Simulation summary

- MgLuCu2 [Fm-3m]: SevenNet-l3i5 (machine-learned potential) bulk modulus 81 GPa
- orthorhombic ordered Mg0.25Cd0.25Zn0.5O [Cmmm, #65], +1.5% [010]/[001] shear strain: r²SCAN energy relative to the unstrained cell 0.061 meV/atom, shear stress 0.308 GPa
- monoclinic Bi2SnIn2 [C2/m, #12], +1% equibiaxial strain in (100), other strain components zero: HSE06 theoretical band gap 0.0 eV
- rhombohedral ZrScPSe [R3m, #160]: PET-MAD-S 1.6 (machine-learned potential) volume 20 Å³/atom
- tetragonal ordered HgGe0.5Si0.5As2 [I-4, #82]: SOGGA (remark: without LO-TO splitting) top optical phonon 368 cm-1
- Zr6ZnSn [Pm-3]: HSE06 energy of formation -0.2 eV/atom
- hexagonal FeVSb [P63/mmc, #194], uniaxially strained by -3% along [1-100]: optB86b-vdW (remark: doubtful) spin polarisation near the Fermi level 3.99 %, largest spin moment on one atom 0.127 μB
- 4H-SiC [P63mc, #186], -1.5% equibiaxial strain in (11-20): DD-r2SCANH theoretical band gap 3.3 eV; vs expt.: unstrained SiC (4H, P63mc): band gap 3.26 eV (300 K)
- hexagonal AlNbZrC [P63mc, #186]: TPSS energy of formation -0.7 eV/atom
- YGa3N4 [Pmm2]: r²SCAN volume 13 Å³/atom
- monoclinic Rb2TeBr3Cl3 [Cm, #8]: r²SCAN theoretical band gap 2.4 eV
- hexagonal AlRuMo4N2 [P-6m2, #187]: PBEsol lowest optical phonon at the zone centre (negative if imaginary) 59.86 cm⁻¹
- scheelite-type VScO4: GW (G₀W₀@r2SCAN) theoretical smallest direct gap 4.083 eV; vs expt.: VScO4 (I41/amd): optical gap 3.49 eV (77 K, lowest band of the luminescence excitation spectrum)
- rhombohedral ordered In0.5Al0.5N [R3m, #160], -0.8% equibiaxial strain in (10-10): PBEsol (remark: without LO-TO splitting) top optical phonon 730 cm-1
- orthorhombic AlZr5 [Cmmm, #65]: r²SCAN (remark: doubtful: the average over energy may be far from the value at the Fermi level itself, and can even change the other way) density of states within about 0.2 eV of the Fermi level 1.031 states/eV per atom
- tetragonal BiLaO4 [I41/a, #88], constrained to the LaSbO4 lattice: HSE06 theoretical band gap 2.8 eV
- tetragonal Bi3S3O2 [I4/mmm, #139], uniaxially strained by +3% along [100]: HSE06+D3(BJ) volume 20 Å³/atom; vs expt.: unstrained Bi3S3O2 (I4/mmm): volume 20.31 Å³/atom (diffraction)
- orthorhombic PtMo5 [Cmmm, #65]: PET-OMat-S (machine-learned potential) bulk modulus 248 GPa
- LiSr2AgO4 [P4/mmm]: SG4 lowest optical phonon at the zone centre (negative if imaginary) 98.93 cm⁻¹
- rhombohedral AlCsC2S6 [R-3, #148]: PBEsol volume 24 Å³/atom
- alpha-Sn, +1.6% strain along [001], no Poisson relaxation: HSE03 density of states within about 0.2 eV of the Fermi level 0.019 states/eV per atom
- ZnO2 [Pa-3], -0.5% biaxial strain in the (110) plane: PET-OMat-S+D3(BJ) (machine-learned potential) energy relative to the unstrained cell 0.381 meV/atom, mean in-plane stress, positive in tension -1.193 GPa
- AuAlSe2 [Pccm]: vdW-DF3-opt1 highest zone-centre vibration of the computed cell 426.4 cm⁻¹
- cubic LuH2: r²SCAN phonon-limited resistivity at 300 K 14 μΩ cm; vs expt.: resistivity 9.3 μΩ cm (cubic fluorite, 295 K, four-probe resistivity)
- monoclinic HgTi2Cl4 [C2/m, #12]: LDA (VWN) (remark: doubtful: the gap is so narrow that the bands may be inverted) mean electron mass 1.39 m_e
- tetragonal NiCuCaP2 [I-4m2, #119]: PBEsol (remark: without LO-TO splitting) top optical phonon 408 cm-1
- rhombohedral IrV2C [R3m, #160], uniaxially strained by +0.5% along [11-20]: r²SCAN mean transverse strain -0.119 %
- orthorhombic Cu2GeSe3, +1% equibiaxial strain in (010): PET-OMat-S (machine-learned potential) (remark: without LO-TO splitting) top optical phonon 250 cm-1
- rhombohedral AlIn3Sc3N7 [R3m, #160]: PBEsol mean electron mass 0.60 m_e
- trigonal ordered BeCd0.25Zn0.75S2 [P3m1, #156]: r²SCAN volume 18 Å³/atom
- Co5Ni [P4/mmm]: r²SCAN energy of formation 0.0 eV/atom
- rhombohedral AuMg2Ba [R3m, #160]: PBEsol energy of formation -0.4 eV/atom